{"compound": "SrMgSn", "space_group": "Pnma", "system": "(100) surface, 8.1 Å film", "method": "r2SCAN meta-GGA", "remark": "doubtful: the gap is so narrow that the bands may be crossed or inverted", "calculated minimum vertical band gap [eV]": 0.084}
{"compound": "MgHg2ZnS4", "space_group": "R3m, no. 160", "system": "(11-20)-oriented surface, 6.0 Å thick layer", "method": "SevenNet-l3i5 (machine-learned potential)", "γ_surf [J/m²]": 0.31}
{"compound": "Sr8AuP5", "space_group": "I-4", "system": "neutral Sr vacancy (site 1 of 2), 28-atom cell", "method": "LDA+SOC", "net spin magnetic moment per cell [μB]": 0.085, "maximum local spin moment [μB]": 0.008}
{"compound": "RuIr2NiAl4", "space_group": "P4mm, no. 99", "method": "HSE03", "electronic DOS in a window of about ±0.4 eV centered on the Fermi energy [states/eV per atom]": 0.171}
{"compound": "cubic antiperovskite Ca3GeO", "space_group": "Pm-3m", "experimental value": "volume 21.14 Å³/atom (diffraction)", "method": "r2SCAN meta-GGA", "atomic volume [Å³ per atom]": 21.0}
{"compound": "In5AsSb4", "space_group": "R-3m, no. 166", "system": "(11-20)-oriented surface, 4.2 Å thick layer", "method": "rev-vdW-DF2", "vacuum work function [eV]": 4.55}
{"compound": "Mg2MnPd3", "space_group": "P-3m1, no. 164", "system": "(10-10)-oriented surface, 3.8 Å thick layer", "method": "r2SCAN meta-GGA", "remark": "not the ground state", "γ_surf [J/m²]": 1.47}
{"compound": "Ti4GaC2S", "space_group": "P-6m2, no. 187", "system": "Ge_Ga, 1 out of 4", "method": "HSE06 hybrid DFT", "electronic DOS in a window of about ±0.4 eV centered on the Fermi energy [states/eV per atom]": 0.222}
{"compound": "BiSO3F", "space_group": "P21/m, no. 11", "system": "(010)-oriented surface, 3.5 Å thick layer", "method": "HSE06+BSE", "lowest direct exciton binding energy [eV]": 2.898, "lowest bright exciton energy [eV]": 1.899}
{"compound": "Zr2RhCo", "space_group": "Cmcm, no. 63", "method": "DFT (PBEsol)", "polycrystalline transverse sound velocity [km/s]": 2.462, "Debye temperature derived from elastic moduli [K]": 322.4}
{"compound": "Ir2Si", "space_group": "Pnma, no. 62", "system": "(100)-oriented surface, 13.1 Å thick layer", "method": "HSEsol", "electronic DOS in a window of about ±0.2 eV centered on the Fermi energy [states/eV per atom]": 0.375}
{"compound": "BaCu2InSeS3", "space_group": "Cm, no. 8", "method": "r2SCAN meta-GGA", "formation enthalpy [eV/atom]": -0.92}
{"compound": "CoIrSb2P2", "space_group": "Pc, no. 7", "method": "r2SCAN meta-GGA", "calculated bandgap energy [eV]": 0.50}
{"compound": "EuCuOSe", "space_group": "P4/nmm", "system": "(100) surface, 7.8 Å film", "method": "r2SCAN meta-GGA", "total magnetic moment per atom [μ_B/atom]": 1.56}
{"compound": "PtCoO2", "space_group": "R-3m", "system": "Pb substituting for Co, 1 in 7", "method": "DFT (PBEsol)", "electronic DOS in a window of about ±0.4 eV centered on the Fermi energy [states/eV per atom]": 0.354}
{"compound": "RuRh2Pd", "space_group": "R-3m", "system": "(11-20) surface, 9.4 Å film", "method": "r2SCAN meta-GGA", "average nearest-neighbour interatomic distance [Å]": 2.596, "film thickness (nucleus to nucleus) [Å]": 8.162, "shortest interatomic distance [Å]": 2.509}
{"compound": "CdHg4STe4", "space_group": "Imm2, no. 44", "system": "(100)-oriented surface, 9.0 Å thick layer", "method": "HSE06 hybrid DFT", "calculated minimum vertical band gap [eV]": 1.465}
{"compound": "ZrMn2Pd9", "space_group": "P4/mmm, no. 123", "method": "DFT (PBEsol)", "lattice parameter along the a axis [Å]": 3.903, "unit-cell parameter c [Å]": 11.63}
{"compound": "scheelite SrWO4", "space_group": "I41/a", "system": "(101) surface, 9.8 Å film", "method": "HSE06 hybrid DFT", "calculated bandgap energy [eV]": 6.07}
{"compound": "L12 Pt3Sn", "space_group": "Pm-3m, no. 221", "system": "Be_Pt, 16.7% Be substitution", "method": "DFT (PBEsol)", "electronic DOS in a window of about ±0.4 eV centered on the Fermi energy [states/eV per atom]": 0.472}
{"compound": "Pt5Ni3Cu8", "space_group": "C2/m, no. 12", "system": "Au_Pt (site 1 of 3), 1 out of 15", "method": "HSE06 hybrid DFT", "energy of substitution [eV]": 0.56}
{"compound": "karrooite (MgTi2O5)", "space_group": "Cmcm", "system": "Ag substituting for Ti, 1 in 12", "experimental value": "undoped MgTi2O5 (pseudobrookite, Cmcm): band gap 3.4 eV", "method": "r2SCAN+rVV10", "calculated maximum gap around the Fermi energy [eV]": 1.504, "calculated energy gap between occupied and unoccupied states [eV]": 0.644}
{"compound": "Ni4ZnO5", "system": "(001) film, about 7 Å thick ({110} on the underlying cubic axes), with Co for the outermost Ni", "method": "PBEsol+U", "electronic DOS in a window of about ±0.2 eV centered on the Fermi energy [states/eV per atom]": 0.660, "spin polarization near the Fermi level [%]": -81.78, "maximum local spin moment [μB]": 2.639}
{"compound": "AgCu2", "space_group": "Fd-3m, no. 227", "system": "Ag_Cu×, supercell of 48 atoms, under copper-rich conditions", "method": "PET-OMat-S (machine-learned potential)", "formation energy E_f [eV]": 0.23}